First-principles data

Fe3Al2Si4 (space group Cmcm)
functional: HSE06
heat of formation: -0.02 eV per atom

La2Ru3Pd4 (space group Fmmm)
functional: MACE-MPA-0 (machine-learned potential)
remark: without LO-TO splitting
highest optical phonon frequency at Γ: 214 cm⁻¹

L12 AgCu3 (space group Pm-3m)
functional: PBEsol
B0: 149 GPa

Cr3C2 (space group Pnma), P = 1.5 GPa
functional: HSE06
cell volume per atom: 8.4 Å^3/atom
experimental value: Cr3C2 (Pnma) at ambient pressure: volume 8.98 Å³/atom (diffraction)